First-principles data

1. Sr2Ir2AlSi (P4mm), -4.5% biaxial strain in the (001) plane: MACE-MPA-0 (machine-learned potential) mean atomic volume 23.9 Å³/atom
2. monoclinic In3Al2GaN6 (No. 12): DFT (PBEsol) mean atomic volume 10.6 Å³/atom
3. Cu2CrS4 (P-42m), -2% biaxial strain in the (001) plane: rVV10 mean atomic volume 19.9 Å³/atom
4. K3ZnF6 (P-1): SOGGA mean atomic volume 16.4 Å³/atom
5. orthorhombic Tl2H2I3Br (No. 42): r2SCAN meta-GGA mean atomic volume 32.8 Å³/atom
6. stannite Cu2ZnGeS4 (No. 121), (001)-plane biaxial strain: -1%: HSE06 hybrid DFT mean atomic volume 18.7 Å³/atom
7. rhombohedral Ba2LaRuO6 (No. 148): HSE06 hybrid DFT (remark: not the ground state) mean atomic volume 15.5 Å³/atom [experiment: Ba2LaRuO6 (P-1): volume = 15.59 Å³/atom (diffraction)]
8. vacancy-ordered double perovskite Cs2PtBr6 (No. 225): PET-OMat-S (machine-learned potential) mean atomic volume 37.5 Å³/atom